alpha-TeO2: theory against experiment

C13
- experiment: 24.7 GPa (single crystal, resonant ultrasound down to 10 K)
- experiment: 22 GPa (paratellurite, single crystal, constant electric field)
- experiment: 21.8 GPa (single crystal)
- calculated, MACE-MPA-0 (machine-learned potential): 20.44 GPa
- calculated, r²SCAN: 18.3 GPa
- calculated, GGA-PBEsol: 20.53 GPa

C66
- experiment: 65.9 GPa (tetragonal, single crystal, 298 K)
- calculated, r²SCAN: 60.6 GPa

Thermal expansion at 300 K
- experiment: 5.5 10⁻⁶/K (paratellurite, single crystal, along c, 293 K)
- calculated, r²SCAN: 15.4 10⁻⁶/K